First-principles data

At the r2SCAN+rVV10 level, triclinic C18H14BrN3O2 (P-1) shows a C 2p electron count per atom (filled states) of 2.7, a centre of gravity of the occupied C 2p states with respect to the top of the valence band of -5.32 eV, a H 1s electron count per atom (filled states) of 0.7, a centre of gravity of the occupied H 1s states with respect to the top of the valence band of -6.00 eV, an O 2p electron count per atom (filled states) of 4.6 and a centre of gravity of the occupied O 2p states with respect to the top of the valence band of -3.66 eV.
At the DFT (r2SCAN) level, rhombohedral Mo4 Ta3 (R-3m) shows an ε″ (interband, 0.5 eV) of 77, an ε″ (interband, 0.75 eV) of 39, an ε″ (interband, 1 eV) of 35, an ε″ (interband, 1.25 eV) of 38, an ε″ (interband, 1.5 eV) of 33 and an ε″ (interband, 2 eV) of 26.
At the DFT (r2SCAN) level, orthorhombic Ni1 Sb1 Y2 (Pnma) shows an intraband plasma frequency of 1.93 eV, an RMS Fermi velocity of 2.05 ×10⁵ m/s, a ρλ of 30.0 ×10⁻¹⁶ Ω m², a plasma frequency along the direction where it is lowest of 1.73 eV, a maximum Drude plasma frequency of 2.23 eV and a product of bulk resistivity and mean free path (ρ0λ) along the optimal axis of 22.4 ×10⁻¹⁶ Ω m².
According to r2SCAN+rVV10, AlSnSe (R-3m) has a C_abs/V of a small sphere in water (400–700 nm) of 4.4 μm²/μm³ and a C_abs/V of a small sphere in water (700–1350 nm) of 3.8 μm²/μm³.
According to DFT (r2SCAN), orthorhombic Ag3 La1 (Cmcm) has a density of states at the Fermi energy of 0.49 per eV per atom.
According to DFT (r2SCAN), tetragonal Ga1 Mn1 Si1 (I4/mmm) has an intraband plasma frequency of 3.16 eV, an RMS Fermi velocity of 3.54 ×10⁵ m/s, a ρλ of 18.3 ×10⁻¹⁶ Ω m², a plasma frequency along the direction where it is lowest of 1.40 eV, a maximum Drude plasma frequency of 3.74 eV and a product of bulk resistivity and mean free path (ρ0λ) along the optimal axis of 13.2 ×10⁻¹⁶ Ω m².
According to DFT (r2SCAN), hexagonal Si1 Ta1 Tc1 (P-62m) has an electric field gradient Vzz at Ta of 19.0 ×10²¹ V/m², an asymmetry parameter η of the Ta EFG tensor of 0.16, a magnitude of the Ta quadrupole coupling constant of 1456 MHz, a max. NQR freq. (Ta) of 311 MHz, an electric field gradient Vzz at Tc of 7.84 ×10²¹ V/m² and an asymmetry parameter η of the Tc EFG tensor of 0.40.
At the r2SCAN shifted to the HSE06 gap level, orthorhombic Bi2 In1 Nb1 O7 (Imma) shows a RI at 589 nm (along a) of 2.61, an index of refraction along b at a wavelength of 589 nm of 2.54 and a refractive index along the c axis at 589 nm of 2.52.
According to r2SCAN+rVV10, monoclinic Ce1 Dy2 S6 Tl3 (C2/m) has a M_tot (excl. Dy 4f) of 0.00 μB per formula unit.
According to DFT (r2SCAN), La2CuZn (Fm-3m) has an ε″ (interband, 3 eV) of 8.8 and an ε″ (interband, 5 eV) of 5.8.
At the DFT (r2SCAN) level, Fe3Si (Fm-3m) shows a saturation magnetic polarisation Js of 1.72 T and a Fermi-level spin polarization of -40 %. In the lab, it shows a saturation magnetisation of 1.24 T.
At the r2SCAN+rVV10 level, monoclinic C3H7NO5 (P2_1/c) shows a m*_DOS (electrons) of 5.7 mₑ, a NC (300 K) of 3.4e+20 per cm³, a splitting between the lowest and second-lowest conduction bands of 0.00 eV, a mh* of 7.5 mₑ, a valence-band density-of-states effective mass of 13 mₑ and an effective density of states at the valence band edge at 300 K of 1.2e+21 per cm³.
According to r2SCAN+U, triclinic Bi3 O32 V16 (P1) has a C24 of 11.5 GPa, a C25 of 0.7 GPa, a C26 of 4.3 GPa, a C34 of 18.3 GPa, a C35 of -8.0 GPa and a C36 of 6.9 GPa.
According to DFT (r2SCAN), cubic Cs1 O6 Te2 (Fd-3m) has an O 2p electron count per atom (filled states) of 4.9 and a band center ε_2p − EF of occupied O states of -4.71 eV.
According to hybrid DFT (HSE06), monoclinic C8H10BaN2O7 (C2/c) has a computed min. direct gap of 5.68 eV and a computed Eg (with SOC) of 5.40 eV.
At the hybrid DFT (HSE06) level, tetragonal Ag1 Ba2 O6 Te1 (I4/m) shows a computed Eg of 1.52 eV.
At the r2SCAN+U level, Mn3OF5 (P-1) shows an electron effective mass along a direction 22° from [1−11] of 2.5 mₑ, an electron effective mass along a direction 14° from [10−1] of 4.9 mₑ and an electron effective mass along a direction 21° from [111] of 30 mₑ.
According to DFT (r2SCAN), Ag4AuSn (Amm2) has an intraband plasma frequency of 6.41 eV, an RMS Fermi velocity of 10.7 ×10⁵ m/s, a ρλ of 13.5 ×10⁻¹⁶ Ω m², a plasma frequency along the direction where it is lowest of 5.70 eV, a maximum Drude plasma frequency of 6.97 eV and a product of bulk resistivity and mean free path (ρ0λ) along the optimal axis of 11.3 ×10⁻¹⁶ Ω m².
According to DFT (r2SCAN), La2TiPd9 (P4/mmm) has an ε″ (interband, 0.5 eV) of 23, an ε″ (interband, 0.75 eV) of 9.1, an ε″ (interband, 1 eV) of 9.5, an ε″ (interband, 1.25 eV) of 18, an ε″ (interband, 1.5 eV) of 25 and an ε″ (interband, 2 eV) of 23.
At the DFT (r2SCAN) level, hexagonal Al3 Cu1 Ir2 Y3 (P-62m) shows a NN Cu–Al separation of 2.62 angstrom, a NN Ir–Al separation of 2.70 angstrom and a NN Y–Cu separation of 2.88 angstrom.
According to DFT (r2SCAN), Fe14GaSi (P4/mmm) has a mean Bader atomic volume of iron of 11.8 Å3, a mean Bader atomic volume of gallium of 12.7 Å3 and a mean Bader atomic volume of silicon of 13.9 Å3.
At the hybrid DFT (HSE06) level, monoclinic Ba1 Bi1 Se3 (C2/m) shows a computed Eg of 1.38 eV. Measurements on Ba1 Bi1 Se3 (orthorhombic Ba1 Bi1 Se3 type, P212121) find a band gap of 0.9 eV (powder, 300 K, diffuse reflectance).
According to DFT (r2SCAN), monoclinic B1 Rb1 S4 U1 (P2_1/m) has a volume per atom of 23.5 A^3/atom.
At the DFT (r2SCAN) level, Sc2Pd2Ge (C2/c) shows a Sc 3d projected DOS at the Fermi level (states/eV per Sc atom) of 0.60, a Pd 4d projected DOS at the Fermi level (states/eV per Pd atom) of 0.12, a Ge 4s projected DOS at the Fermi level (states/eV per Ge atom) of 0.013 and a Ge 4p projected DOS at the Fermi level (states/eV per Ge atom) of 0.28.